DFT results

| crystal | symmetry | method | volume [Å³ per atom] | lab value |
|---|---|---|---|---|
| La2HgThO6 | R-3m | HSE06 | 17.4 | - |
| VO | C2/m | r2SCAN | 9.9 | VO (Fm-3m): volume = 8.57 Å³/atom (diffraction) |
| Al5 Cu2 Ni7 | R-3m, #166 | PBE | 11.9 | - |
| InTaO3 | R3 | r2SCAN | 14.9 | - |
| Cu3 F14 Ti2 | P-1, #2 | r²SCAN+U | 16.2 | - |
| La2TeF4 | R-3m | r²SCAN+U | 18.1 | - |
| LuAl3C3 | P63/mmc | r²SCAN+D3 | 12.0 | - |
| Co4O(PO4)2Cl | P-1 | r²SCAN+U | 12.2 | - |